Task: estimate the LDA result for ScInN₂ (#123).
Answer: volume 11.7 Å³ per atom

Q: What does GGA-PBE give for Sn2SbI (P4/mmm)?
A: The volume is 33.7 Å³ per atom.

Measurements on LaPb3 (Pm-3m) find a volume of 30.16 Å³/atom (diffraction).
Q: What does r²SCAN give for AuCu3-type LaPb₃?
A: The volume is 30.3 Å³ per atom.

Q: What does GGA-PBEsol give for CoSi (#216)?
A: The volume is 15.9 Å³ per atom.

Task: estimate the CHGNet 0.3.0 (machine-learned potential) result for La₂TiGaO₆ (#123) (at 15 GPa).
Answer: volume 11.4 Å³ per atom

As measured, unstrained In2O3 (R-3c) has a volume of 12.61 Å³/atom (diffraction).
Task: estimate the GGA-PBEsol result for In₂O₃ (#60) (-1.2% uniaxial strain along [001]).
Answer: volume 12.3 Å³ per atom

Q: What does GGA-PBE give for Sc8YInN10 (P-1)?
A: The volume is 12.0 Å³ per atom.

Experimentally, Se (P21/c) has a volume of 29.25 Å³/atom (150 K, diffraction).
Task: estimate the PBE+D3(BJ) result for Se (#55).
Answer: volume 23.1 Å³ per atom